Simulation summary

Compound	Symmetry	Case	Method	Remark	Result	measured
GeBiSbTe₄	R3m, rhombohedral	neutral vacancy on the Te sublattice (next to 3 Ge and 3 Sb), 28-atom cell, from the pure elements	r2SCAN+rVV10	-	E_form 2.23 eV	-
ZrSiC2	P3m1	-	r2SCAN	-	lattice constant a 3.334 angstrom; lattice constant c 11.09 angstrom	-
InAlCTe	R3m, rhombohedral	-	PBEsol	-	average volume per atom 20.2 Å³/atom	-
NiSi2	Fm-3m	(111) surface, 12.4 Å film	PBEsol	-	γ_surf 1.21 J m⁻²	-
(10-10)-oriented intermetallic NaHg₂ surface	P6/mmm, hexagonal	4.5 Å film	PBE	-	γ_surf 0.32 J m⁻²	-
SrCuNiAs2	I-4m2	Ge substituting for As, 1 in 10	PBEsol	-	lattice constant a 4.136 angstrom; lattice constant c 10.24 angstrom; ⟨dNN⟩ (dopant site, 4-fold coordination) 2.383 angstrom; per-atom volume change ΔV/V0 -0.218 %	-
CuZnSn	Fmmm	-	PET-MAD-S 1.6 (machine-learned potential)	-	average volume per atom 18.4 Å³/atom	-
Co3B	Pnma	-	PET-OMat-S (machine-learned potential)	-	average volume per atom 9.4 Å³/atom	volume = 9.54 Å³/atom (diffraction)
copper zinc selenide (CuZnSe₂)	R3m, rhombohedral	-	WC	-	average DOS within approximately ±0.4 eV of the Fermi level 0.522 states/eV per atom	-
magnesium zinc oxide (Mg₃Zn₂O₅)	C2/m, monoclinic	-	PBE	-	closest atom–atom distance 2.119 angstrom	-
lithium zinc nitride	-	(110)-cut slab, about 10 Å thick	rSCAN	-	ionization potential 3.94 eV	-
ScBiSb₂Se₃Te₃	Pm, monoclinic	-	PBE+D3(BJ)	-	lattice constant a 7.170 angstrom; length of lattice vector b 4.099 angstrom; lattice constant c 10.09 angstrom; density 6.451 g/cm³; nearest-neighbor distance averaged over all atoms 2.811 angstrom; ∠(a, c) of the conventional cell 104.0 °	-
W₂MoS₄Se₂	-	Sb substituting for Se (next to 2 Mo and 1 W) in a sheet, 1 in 6	MACE-MPA-0 (machine-learned potential)	-	substitution energy E_sub 1.61 eV	-
epsilon-indium monoselenide	-	2D sheet, 1 layer	vdW-DF2	-	calculated electronic band gap 1.64 eV	InSe (P-6m2): optical gap = 2.84 eV (film, 1 layer, 300 K, photoluminescence)
RuSi2	Fm-3m	-	RPBE	-	average DOS within approximately ±0.4 eV of the Fermi level 0.658 states/eV per atom	-
tungsten molybdenum oxide (WMoO₆)	Pc, monoclinic	Nb substituting for W, 1 in 4	PBEsol	doubtful: the moment doesn't fit the electron count, so bands are partly filled on this k-mesh	net spin magnetization integrated over the cell 0.538 μ_B; largest local magnetic moment (spin contribution) 0.049 μ_B	-
Fe9Co7	Pm-3m	-	LDA	-	average DOS within approximately ±0.4 eV of the Fermi level 0.906 states/eV per atom; spin polarization near EF -45.17 %; largest local magnetic moment (spin contribution) 2.548 μ_B	-
CuAu-type InGaAs₂	-	Si substituting for Ga, 1 in 8	PBEsol	-	lattice constant a 4.160 angstrom; lattice constant c 5.906 angstrom; ⟨dNN⟩ (dopant site, 4-fold coordination) 2.423 angstrom; per-atom volume change ΔV/V0 0.289 %	-
IrPdSi2	Pmn21	(100) surface, 3.5 Å film	PBEsol	-	nearest-neighbor distance averaged over all atoms 2.353 angstrom; vertical distance between the film's topmost and bottommost nuclei 2.384 angstrom; closest atom–atom distance 2.353 angstrom	-
zirconium	-	(11-20)-cut slab, about 8 Å thick, with Sc for the outermost Zr	PBEsol	-	work function Φ 3.07 eV	-
(11-20)-oriented lithium indium oxide surface	R-3m, rhombohedral	6.4 Å film	PBE0@PBE	-	CBM depth below vacuum 3.38 eV	-
chromium sulfide bromide	Pmmn, orthorhombic	2D sheet, 2 layers	rVV10	-	CBM depth below vacuum 5.46 eV	-
lithium tantalum niobium oxide (Li₂TaNbO₆)	R3, rhombohedral	neutral vacancy on the Li sublattice (site 2 of 2), 40-atom cell	PBEsol	-	net spin magnetization integrated over the cell 0.999 μ_B; largest local magnetic moment (spin contribution) 0.082 μ_B	-
HgZn₂S₂Se	P3m1, trigonal	Al substituting for Hg (next to 1 S and 3 Se), 16.7% Al	PBEsol0	doubtful	net spin magnetization integrated over the cell 0.500 μ_B; largest local magnetic moment (spin contribution) 0.049 μ_B	-
B₂NP	R3m, rhombohedral	neutral vacancy on the P sublattice, 52-atom cell	r2SCAN	doubtful	net spin magnetization integrated over the cell 0.999 μ_B; largest local magnetic moment (spin contribution) 0.396 μ_B	-
(100)-oriented D022 vanadium trialuminide surface	-	3.8 Å film	r2SCAN	-	average DOS within approximately ±0.2 eV of the Fermi level 0.670 states/eV per atom; spin polarization near EF -4.77 %; largest local magnetic moment (spin contribution) 1.976 μ_B	-
Sn₂Ge₂SeTe₃	Cm, monoclinic	-	PBE	without LO-TO splitting	top zone-centre optical mode 155 1/cm	-
tantalum niobium nitride (Ta₂NbN₃)	P-62c, hexagonal	vanadium substituting for Ta (6-fold site), 25% V	PBEsol+SOC	-	average DOS within approximately ±0.4 eV of the Fermi level 0.173 states/eV per atom	-
C	Fmmm	sheet, 3 layers	r2SCAN+rVV10	-	cleavage energy 0.41 J m⁻²	-
silver copper oxide (AgCu₃O₂)	R-3m, rhombohedral	Li substituting for Ag, 1 in 4	MACE-MPA-0+D3(BJ) (machine-learned potential)	-	substitution energy E_sub -2.57 eV	-
(110)-oriented intermetallic RuNiAgAl₂ surface	I4mm, tetragonal	8.4 Å film	PBEsol	-	work function Φ 4.77 eV	-
B1 scandium nitride	-	-	PBEsol	-	average DOS within approximately ±0.4 eV of the Fermi level 0.038 states/eV per atom	-